First-principles data

formula & symmetry & system & lab value & functional & result \\
\hline
Ba2 O6 Sn1 Ti1 & No. 123 & under biaxial strain of +3% in the (001) plane & - & DFT-PBE & volume 14.5 Å³/atom \\
TiPtSi & F-43m & +0.5% uniaxial strain along [001] & - & DFT-PBE & theoretical smallest direct gap 1.709 eV \\
wurtzite aluminum antimonide & - & - & AlSb (zincblende, F-43m): smallest direct gap 2.2 eV (300 K) & DFT-PBEsol & theoretical smallest direct gap 1.026 eV \\
bismuth scandate (BiScO$_{3}$) & No. 161 & - & BiScO3 (C2): volume 13.73 Å³/atom (diffraction) & LAK & volume 14.2 Å³/atom \\
TaMo2C3 & P-6m2 & -1.6% uniaxial strain along [0001] & - & PET-OMat-S (machine-learned potential) & volume 10.7 Å³/atom \\
S3 Se5 Sn8 & No. 12 & - & - & DFT-PBE & formation energy -0.42 eV/atom \\
bcc Fe & Im-3m & - & shear modulus 81.4 GPa (α), Young's modulus 212 GPa (polycrystal, 293 K, flexural resonance), C11 234 GPa (single crystal, 300 K) & DFT-PBEsol & density of states within about 0.2 eV of the Fermi level 0.945 states/eV per atom; mean Fermi velocity 4.117 10⁵ m/s; spin polarisation near the Fermi level 45.77 %; shear modulus (Hill average) 104.7 GPa; Young's modulus (Hill average) 270.8 GPa; elastic constant C11 318.2 GPa \\
gallium arsenide (GaAs) & - & under uniaxial strain of +1% in the [110] direction & - & bond-order (force field) & energy relative to the unstrained cell 0.757 meV/atom; uniaxial stress, positive in tension 1.068 GPa \\
Ca4 Ga1 Sb1 & No. 166 & - & - & optB88-vdW & theoretical band gap 0.00 eV \\
La2FeAlO6 & Fm-3m & - & - & DFT-PBEsol & net magnetic moment 0.10 μB/atom \\
Ag2CuSn & Pmn21 & at 5 GPa & - & SCAN & density of states within about 0.2 eV of the Fermi level 0.232 states/eV per atom \\
Ba4 Hf1 O12 V3 & No. 65 & - & - & DFT-r2SCAN & net magnetic moment 0.15 μB/atom \\